Task: estimate the HSE result for Pd20AgAu3 (No. 139).
Answer: calculated energy band gap 0.00 eV

Task: estimate the r²SCAN result for Pb2AsP (No. 38).
Answer: calculated energy band gap 0.00 eV

Q: What does DFT-LDA give for Mn2NiO8 (No. 147) (spiral magnetic structure, 120° turn angle) (remark: doubtful: the cell may not be fully relaxed)?
A: The calculated energy band gap is 0.23 eV.

Q: What does WC give for RbCoGaF6 (No. 162)?
A: The calculated energy band gap is 0.00 eV.

Task: estimate the HSEsol result for C18H14O2S2 (No. 2) (at a pressure of 2 GPa).
Answer: calculated energy band gap 1.11 eV

Q: What does HSE give for Ba2AuO2I (No. 166)?
A: The calculated energy band gap is 3.47 eV.

Q: What does BEEF-vdW give for Sc4AsSe3 (No. 139)?
A: The calculated energy band gap is 0.00 eV.

Task: estimate the PBEsol+SOC result for L12 Fe3Ga (-0.75% axial strain in the [111] direction).
Answer: calculated energy band gap 0.00 eV

Q: What does GGA-PBEsol give for Hf2PdO (No. 63)?
A: The calculated energy band gap is 0.00 eV.

Task: estimate the evGW0@r2SCAN result for 4H-GaSe.
Answer: calculated energy band gap 2.12 eV
Experimentally, GaSe (P63mc) has a band gap of 3.0 eV (film, 2 layers, 77 K, scanning tunnelling spectroscopy).

Q: What does DD-PBE0 give for CS2 (P42/mnm) (at 2 GPa)?
A: The calculated energy band gap is 4.22 eV.

Q: What does r2SCAN50 give for C11H7N (P21)?
A: The calculated energy band gap is 5.68 eV.

Q: What does r²SCAN give for RuCo4Al5 (No. 65) (under biaxial strain of -2.4% in the (001) plane)?
A: The calculated energy band gap is 0.00 eV.

Q: What does r²SCAN give for Pb2Sn2S3Te (No. 25) (-3.6% axial strain in the [100] direction)?
A: The calculated energy band gap is 0.00 eV.

Q: What does PBEsol+DMFT give for BaVNiP2 (No. 119) (under biaxial strain of +1% in the (001) plane)?
A: The calculated energy band gap is 0.00 eV.

Q: What does HSE give for MgHgSe2 (No. 12)?
A: The calculated energy band gap is 0.00 eV.

Task: estimate the HSE result for Hg2ZnSTe2 (No. 119).
Answer: calculated energy band gap 0.63 eV

Q: What does HSE give for Ta4Mn (I4/m)?
A: The calculated energy band gap is 0.00 eV.

Task: estimate the MS-PBEl result for PdPt6 (No. 166).
Answer: calculated energy band gap 0.00 eV

Q: What does MGGAC give for WMoIr2Ru4 (No. 38) (cell parameters taken from WMoIr2Co4)?
A: The calculated energy band gap is 0.00 eV.

Task: estimate the HSE12s result for V3Hf2Ta3C8 (No. 10).
Answer: calculated energy band gap 0.00 eV

Q: What does GGA-PBEsol give for Ge2TeS3 (No. 5) (+0.5% axial strain in the [010] direction)?
A: The calculated energy band gap is 1.30 eV.

Task: estimate the HSE06@PBE result for Hg2SO4 (No. 13) (-2.4% axial strain in the [010] direction).
Answer: calculated energy band gap 2.99 eV

Task: estimate the PBE0@PBE result for TeI4 (I41/amd) (+2.25% uniaxial strain along [001]).
Answer: calculated energy band gap 3.08 eV

Task: estimate the DD-RSH-CAM result for Li8TiSnO8 (No. 38).
Answer: calculated energy band gap 7.20 eV

Task: estimate the DFT-LDA result for Ti6RhPd (No. 200).
Answer: calculated energy band gap 0.00 eV

Q: What does HSE give for Na4ZnBi2 (No. 166)?
A: The calculated energy band gap is 0.59 eV.

Q: What does GGA-PBEsol give for CuSe (R3m)?
A: The calculated energy band gap is 0.00 eV.

Task: estimate the AM05 result for Li2SiO3 (No. 36).
Answer: calculated energy band gap 5.13 eV

Q: What does DFT-LDA give for Sc3SbIn2F14 (No. 44) (at a pressure of 20 GPa)?
A: The calculated energy band gap is 3.07 eV.

Q: What does GW (G₀W₀@r2SCAN) give for Cs3K2AgSb2 (R-3m) (-2.4% biaxial strain in the (10-10) plane)?
A: The calculated energy band gap is 2.07 eV.

Task: estimate the HSEsol result for a two-dimensional structure of Re2S2SeTe (cell parameters taken from W2S2SeTe).
Answer: calculated energy band gap 0.00 eV